Calculated properties

Y4Sb3Te (Pmmm, orthorhombic)
functional: r2SCAN+rVV10
nearest-neighbour Y–Sb distance: 3.04 Å
nearest-neighbour Y–Te distance: 3.09 Å

Cs2CuMnCl6 (P4/nmm, tetragonal)
functional: r2SCAN+U+rVV10
effective hole mass parallel to the ab plane: 1.8 m0
hole effective mass along the c axis: 0.44 m0

SrCa3Ag4 (P4/mmm, tetragonal)
functional: r2SCAN
average atomic basin volume of strontium from Bader analysis: 20.5 Å³
average atomic basin volume of calcium from Bader analysis: 15.5 Å³
average atomic basin volume of silver from Bader analysis: 35.7 Å³

BaRuSi (P4/nmm, tetragonal)
functional: r2SCAN
electronic DOS at the Fermi energy: 0.49 per eV per atom

AgHf4S8 (R-3m, rhombohedral)
functional: r2SCAN
L*: 60
a*: -4
b* coordinate in CIELAB colour space: -8
chroma C*: 9

CsCuNpS3 (Cmcm, orthorhombic)
functional: r2SCAN+rVV10
average Cs Bader charge: 0.82 e
average Cu Bader charge: 0.46 e
average Np Bader charge: 1.99 e
average S Bader charge: -1.09 e

Li3Ge2Cl7 (Cmc21, orthorhombic)
functional: r2SCAN
nearest-neighbour Li–Cl distance: 2.37 Å
nearest-neighbour Ge–Cl distance: 2.38 Å

C12H10Cl2HgN4 (P-1, triclinic)
functional: r2SCAN+rVV10
ΔH_f: -0.05 eV/atom

Ag2SnTe2Se (Cmc21, orthorhombic)
functional: r2SCAN+rVV10 shifted to the HSE06 gap
refractive index for 589 nm light polarised parallel to the a-axis: 3.17
n_b(589 nm): 2.94
refractive index along the c axis at 589 nm: 3.55

Fe2CoPt3 (Cmmm, orthorhombic)
functional: r2SCAN
logarithmic derivative of the magnetic moment with respect to volume: 0.34
modulus of hydrostatic compression: 219 GPa

NaLi2(CO3)2 (P-1, triclinic)
functional: r2SCAN
mean atomic volume: 11.0 A^3/atom

Rb3LiNp2S6 (C2/m, monoclinic)
functional: r2SCAN+rVV10
effective hole mass parallel to b: 12 m0
effective mass of holes at 15° to the bc-plane normal: 20 m0

HfTiP2 (P-6m2, hexagonal)
functional: r2SCAN
interband contribution to ε_2 at 3 eV: 11
interband contribution to ε_2 at 5 eV: 9.4

Na3Zn2SbO6 (C2/m, monoclinic)
functional: HSE06
computed bandgap: 3.99 eV

Rb3CoAg2H9 (R-3m, rhombohedral)
functional: r2SCAN
mean atomic volume: 14.2 A^3/atom

sodium thiosulfate (Na2S2O3) (P21/c, monoclinic)
functional: HSE06
computed bandgap: 5.69 eV

EuRu2As2 (I4/mmm, tetragonal)
functional: r2SCAN
net magnetization: 1.38 Bohr magnetons per atom
measured: saturation moment per atom = 1.352 μB (polycrystal, 2 K, SQUID magnetometry in 10 kOe)

BaRhSb (P21/c, monoclinic)
functional: r2SCAN+rVV10
average atomic basin volume of barium from Bader analysis: 27.8 Å³
average atomic basin volume of rhodium from Bader analysis: 24.9 Å³
average atomic basin volume of antimony from Bader analysis: 31.3 Å³

La4MnSi3O13 (P63)
functional: r2SCAN+U
in-plane (ab) electron effective mass: 0.80 m0
electron mass parallel to the c-axis: 0.74 m0

Sc2Fe3Ir (P63/mmc)
functional: r2SCAN
DOS at the Fermi level (SOC included): 0.54 per eV per atom
cohesive energy including spin-orbit coupling: 5.14 eV/atom

HfNb3(PO4)6 (R3, rhombohedral)
functional: r2SCAN
effective hole mass parallel to the ab plane: 17 m0
hole effective mass along the c axis: 5.7 m0

lanthanum(III) selenide (La2Se3) (P-3m1, trigonal)
functional: HSE06
computed E_g (direct): 2.52 eV
bandgap calculated with spin–orbit coupling (SOC): 2.49 eV
measured: La2Se3 (I-43d): band gap = 2.3 eV

Ba2CrTaS6 (Fm-3m, cubic)
functional: r2SCAN
electron DOS mass m_de: 1.9 m0
effective density of states in the conduction band at 300 K: 6.3e+19 cm⁻³
separation between the lowest conduction band and the next one of the same spin: 0.00 eV
hole effective mass: 0.85 m0
effective hole mass for density of states calculations: 2.5 m0
effective density of states at the valence band edge at 300 K: 9.6e+19 cm⁻³

LaNiCu (Pmma, orthorhombic)
functional: r2SCAN
electronic DOS at the Fermi energy: 0.68 per eV per atom